| Formula | Space group | System | Theory | Remark | Result | lab value |
|---|---|---|---|---|---|---|
| L21 Fe2GaMn | - | - | PBEsol | not the ground state | V/N 11 Å³/atom | - |
| germanium ditelluride (GeTe2) | No. 140 | - | r2SCAN | - | ω_max(Γ) of the simulation cell 169.3 cm⁻¹ | - |
| CoIn | No. 221 | - | LDA | - | net spin moment 0.1 μ_B/atom | - |
| AlGaScZn2 | No. 44 | on the lattice of LaZn2GaAl | PBEsol | - | avg. NN distance rNN 2.600 angstrom; mean Sc-site bond distance (CN = 16) 3.316 angstrom | - |
| WMoSn | I4/mmm | at 3 GPa | PBEsol | without LO-TO splitting | maximum zone-center phonon frequency (no LO-TO splitting) 260 cm⁻¹ | - |
| Ta2WCN2 | Pm | - | PET-OMAD-S (machine-learned potential) | - | compression modulus 309 GPa | - |
| Ba2Ga3Si3In2 | C2 | - | WC | doubtful: it includes the strain energy of another functional's geometry | ΔH_mix relative to BaGa3In (I4mm) and BaSi3In (I4mm) 22.18 meV atom⁻¹ | - |
| AgBr3INa3 | No. 221 | - | PBE0 | - | calculated energy band gap 3.5 eV | - |
| TaRuRhCu | Pmmm | - | PBEsol | without LO-TO splitting | maximum zone-center phonon frequency (no LO-TO splitting) 237 cm⁻¹ | - |
| CoRu2Ta | No. 123 | - | LDA | - | V/N 13 Å³/atom | - |
| BaIrTe | P-6m2 | - | PBEsol | doubtful | Fermi velocity averaged over the Fermi surface 3.604 10⁵ m/s | - |
| diniobium pentoxide (Nb2O5) | No. 12 | - | DD-r²SCANH | - | calculated energy band gap 5.1 eV | Nb2O5 (phase not stated): band gap 3.4 eV (approximate) |
| ZnIn2TiO6 | R3 | -1.5% uniaxial strain along [0001] | PBEsol | - | strain energy Es 1.199 meV atom⁻¹; uniaxial normal stress (compression negative) -2.242 GPa | - |
| MgPb3Se6Sn2 | No. 156 | - | rSCAN | doubtful: the gap is so narrow that the bands may be inverted | electron effective mass m* 0.23 m_e | - |
| Ge3Pb2Si3 | No. 6 | - | PET-OMAD-S (machine-learned potential) | - | V/N 25 Å³/atom | - |
| AsBaFe2Sb | No. 107 | - | HSE06 | - | Poisson's ratio νH in the Hill approximation 0.251; vL (polycrystal) 4.171 km/s; vt (polycrystal) 2.406 km/s; θD from the mean sound velocity 288.8 K | - |
| GeSi9 | No. 82 | - | HSE06 | - | calculated direct band gap 1.862 eV | - |
| rubidium aluminate (RbAlO2) | No. 122 | - | r2SCAN | - | calculated direct band gap 4.743 eV | - |
| Zr2PN | P4/mmm | - | PBEsol | - | V/N 15 Å³/atom | - |
| CuNb2 | No. 140 | - | PBEsol | - | resistivity ρ at 300 K 61 μΩ-cm | - |
| Ba2O6TaTi | No. 123 | - | PBEsol | without LO-TO splitting | maximum zone-center phonon frequency (no LO-TO splitting) 689 cm⁻¹ | - |
| InAl2BAs4 | R3m | - | MACE-MPA-0 (machine-learned potential) | - | lowest optical-branch frequency at the BZ center (negative for an imaginary mode) 42.03 cm⁻¹ | - |
| LaNi4Sn | Cmmm | - | HSE12 | - | calculated energy band gap 0.0 eV | - |
| AsCu3S4 | No. 215 | - | r2SCAN | - | unit-cell parameter a 5.259 angstrom; mass per unit volume 4.496 g/cm³; avg. NN distance rNN 2.274 angstrom; minimum distance from S to its nearest neighbors 2.270 angstrom; d_max from S to its first coordination shell 2.298 angstrom | AsCu3S4 (enargite, Pmn21): density 4.45 g/cm³ (specific gravity) |
| N3Ti2Zr | No. 123 | - | r²SCAN+rVV10 | - | average DOS within approximately ±0.4 eV of the Fermi level 0.395 states/eV per atom | - |
| AsBa2Cl2SbSr2 | No. 10 | - | PBEsol | - | lowest optical-branch frequency at the BZ center (negative for an imaginary mode) -39.36 cm⁻¹ | - |
| chalcopyrite copper aluminum selenide | - | +1% biaxial strain in the (100) plane | HSE06 | - | calculated direct band gap 2.253 eV | unstrained CuAlSe2 (I-42d): band gap 2.65 eV |
| HfPtS8Sn2 | No. 12 | +1.5% biaxial strain in the (100) plane | BEEF-vdW | - | V/N 24 Å³/atom | - |
| AlC2Hf2InSc4 | No. 139 | - | SCAN+rVV10 | - | heat of formation -0.7 eV/atom | - |
| Al3W2 | No. 83 | - | PET-MAD-S 1.6 (machine-learned potential) | - | V/N 15 Å³/atom | - |
| AsSb2Sc4Te | No. 65 | - | SG4 | - | average DOS within approximately ±0.2 eV of the Fermi level 0.341 states/eV per atom | - |
| Be4CdSSe4 | No. 119 | - | r2SCAN | - | ε(0) 9 | - |